Computed values

| Formula | Symmetry | Case | Functional | Remark | Result | experimental value |
|---|---|---|---|---|---|---|
| calcium indium oxide (CaIn₂O₄) | Cmcm | +1% biaxial strain parallel to (100) | rev-vdW-DF2 | - | calculated smallest valence-to-conduction band gap at the same k-point 1.788 eV | unstrained CaIn2O4 (orthorhombic, Pnma): band gap 3.88 eV (powder, diffuse reflectance) |
| Ba4Si2Se3S5 | P1 | - | DFT-PBEsol | doubtful | direction-averaged hole mass mh (harmonic mean) 0.475 m_e | - |
| MgSc₂Pd₃ intermetallic | P4/mmm | ε_[110] = +1.2%, uniaxial | DFT-PBEsol | - | mean atomic volume 16.9 Å³/atom | - |
| copper silver aluminum sulfide (Cu₂AgAl₃S₆) | C2 | - | DFT-r2SCAN | - | mean electronic dielectric constant ε∞ 5.772; orientationally averaged refractive index in the long-wavelength limit 2.403 | - |